First-principles data

HSE06+D3 gives F (space group I4/m, No. 87) (remark: without LO-TO splitting) a highest phonon wavenumber at q = 0 (without LO–TO splitting) of 1096 cm⁻¹. GGA-PBEsol predicts that ScAgSe₂ (space group P2/m, No. 10) has an atomic volume of 22.8 Å³ per atom. HSEsol gives NbSi₂ (space group Cmcm, No. 63) a calculated energy band gap of 0.00 eV. In experiments on NbSi2 (P6222), the band gap is 0 eV (a metal, no gap). AK13 gives BaAlGaO₄ (space group Cc, No. 9) a m_e* of 0.57 m₀.